Ga8 Ru1 U2 in P4/mmm, tetragonal was studied in DFT (r2SCAN), where its formation energy equals -0.4 eV/atom.
Ni$_{2}$CuNaO$_{6}$ in C2/m was studied in DFT (r2SCAN), where its formation energy equals -1.0 eV/atom.
B$_{3}$AsO$_{6}$ in Pnn2 was studied in DFT (r2SCAN), where its formation energy equals -2.1 eV/atom.
Within DFT (r2SCAN), Ir$_{2}$AcGe$_{2}$ in I4/mmm is found to have a formation energy of -0.8 eV/atom.
Within r²SCAN+rVV10, Fr2ScBr5 in P4/mmm is found to have a formation energy of -2.0 eV/atom.
Within DFT (r2SCAN), AuAgGd in I4mm is found to have a formation energy of -0.6 eV/atom.
dibarium titanate (Ba$_{2}$TiO$_{4}$) in C2/m was studied in DFT (r2SCAN), where its formation energy equals -3.3 eV/atom. In experiments on Ba2TiO4 (P21/c), the formation enthalpy is -2243 kJ/mol.
Within r²SCAN+U, PdNiK$_{2}$F$_{6}$ in P4/nbm is found to have a formation energy of -2.4 eV/atom.
Au4Zn in I4/m was studied in DFT (PBE), where its formation energy equals -0.1 eV/atom.
Within HSE06+D3, selenium oxydibromide (SeOBr$_{2}$) in P$\bar{1}$ is found to have a formation energy of -0.3 eV/atom. Experiment gives SeOBr2 (phase not stated) a formation enthalpy of -140 kJ/mol (298.15 K).
TiThO$_{4}$ in I4$_{1}$/amd was studied in DFT (r2SCAN), where its formation energy equals -3.7 eV/atom.
IrLa$_{2}$KO$_{6}$ in P2$_{1}$/c was studied in DFT (r2SCAN), where its formation energy equals -2.4 eV/atom.
Within DFT (r2SCAN), ordered Rb$_{0.5}$K$_{0.5}$Sn in Cc is found to have a formation energy of -0.4 eV/atom.
Within DFT (r2SCAN), MgNa$_{2}$I$_{4}$ in I$\bar{4}$ is found to have a formation energy of -1.3 eV/atom.
HgIr$_{3}$B$_{2}$ in P6/mmm was studied in DFT (r2SCAN), where its formation energy equals 0.0 eV/atom.
Within DFT (r2SCAN), PdCoMn$_{2}$ in Fm$\bar{3}$m is found to have a formation energy of -0.2 eV/atom.
Within r²SCAN+rVV10, Pb(SCN)Cl in Pnma is found to have a formation energy of -0.4 eV/atom.
VAg$_{2}$KS$_{4}$ in Ama2 was studied in r²SCAN+rVV10, where its formation energy equals -0.8 eV/atom.
TaRbSe$_{3}$ in Cmc2$_{1}$ was studied in r²SCAN+rVV10, where its formation energy equals -1.1 eV/atom.
Sn$_{3}$NiBa in I4mm was studied in DFT (r2SCAN), where its formation energy equals -0.5 eV/atom.
Mn7Ge3 in I4/mmm was studied in DFT (r2SCAN), where its formation energy equals -0.2 eV/atom.
Li2Os3B2 in Pbam was studied in DFT (PBE), where its formation energy equals -0.1 eV/atom.
CoLaGeH in P4/nmm was studied in DFT (r2SCAN), where its formation energy equals -0.6 eV/atom.
Within hybrid DFT (HSE06), Al$_{2}$SeS$_{2}$ in C2/m is found to have a formation energy of -1.1 eV/atom.
lithium tetrathiophosphate (Li$_{3}$PS$_{4}$) in P$\bar{4}$3m was studied in r²SCAN+rVV10, where its formation energy equals -1.0 eV/atom.
Na3Al2Bi3 in Cmcm was studied in r²SCAN+rVV10, where its formation energy equals -0.3 eV/atom.
Within DFT (r2SCAN), Co$_{4}$Si in P$\bar{3}$m1 is found to have a formation energy of 0.1 eV/atom.
Mn$_{2}$Ba$_{2}$O$_{5}$ in Pbam was studied in r²SCAN+U+rVV10, where its formation energy equals -2.6 eV/atom.
Within DFT (PBE), Ag$_{6}$K$_{4}$Se$_{5}$ in Amm2 is found to have a formation energy of -0.6 eV/atom.
Within r²SCAN+D4, PClF$_{4}$ in Cmcm is found to have a formation energy of -2.4 eV/atom.
tellurium(IV) oxide (TeO$_{2}$) in P4$_{1}$2$_{1}$2 was studied in DFT (r2SCAN), where its formation energy equals -1.1 eV/atom. Measurements on it find a formation enthalpy of -323.6 kJ/mol (298 K).
Within DFT (r2SCAN), vanadium(II) oxide (VO) in Pbcm is found to have a formation energy of -2.2 eV/atom. Measurements on VO (face-centred cubic, Fm-3m) find a formation enthalpy of -431.8 kJ/mol, or -2.238 eV/atom (298 K).